Calculated properties

crystal; symmetry; case; method; remark; atomic volume [Å³/atom]; experiment
In2C3P6; Cmmm; -; MS0; -; 21.1; -
RaSnCl6; R-3; -; revTPSS; -; 27.7; -
Sc6ZrSnO2; Cm; -; MACE-MPA-0 (machine-learned potential); -; 18.7; -
PdAuSb2; P-3m1; at 2 GPa; PBEsol; -; 21.3; -
B2SbAs; Cm; +1% uniaxial strain along [100]; WC; -; 16.1; -
Lu2Mn2O3Se2; I4/mmm; -; PBEsol; not the ground state; 14.9; -
VRu2WN4; P3m1; -; r²SCAN; -; 9.7; -
1T-PdSe2; -; -2.4% uniaxial strain along [0001]; HSE12s; -; 19.8; unstrained PdSe2 (Pbca): volume = 21.20 Å³/atom (diffraction)
YLuSi2; Amm2; -; r²SCAN; -; 20.8; -
A15 V3Sn; Pm-3n; -; PBEsol; -; 14.7; volume = 14.99 Å³/atom (diffraction)
Pb3BeSSe3; Cm; -; PBEsol; -; 26.5; -
Ag2SiSe3; Cmc21; -; HSE06; -; 25.0; -
Ag4ZnCdO8; F-43m; -; PBEsol; -; 12.9; -
Ge2SnSi3C6; P1; -; HSE06; -; 12.0; -
Ca4CdSn2; R-3m; -; LDA; -; 28.8; -
Mg2SnSiN4; I-42m; at 3 GPa; TPSS; -; 12.0; -